triclinic SiO₂ (P1̄) by HSE06 => theoretical minimum vertical gap between the valence and conduction bands 7.69 eV, theoretical Eg^SOC 7.67 eV; vs measured: SiO2 (P42/mnm): optical gap = 8.75 eV (single crystal, 290 K, optical absorption threshold); SiO2 (phase not stated): band gap = 9.0 eV (indirect)
monoclinic MgLiRbO₂ (C2/m) by HSE06 => theoretical minimum vertical gap between the valence and conduction bands 5.01 eV, theoretical Eg^SOC 4.96 eV
orthorhombic ZnCuMg₂ (Cmcm) by r2SCAN => Fermi-level density of states 0.23 per eV per atom
tetragonal IrFe₇ (P4/mmm) by r2SCAN => saturation magnetisation μ_0M_s 2.37 T, electron spin polarisation at εF -55 %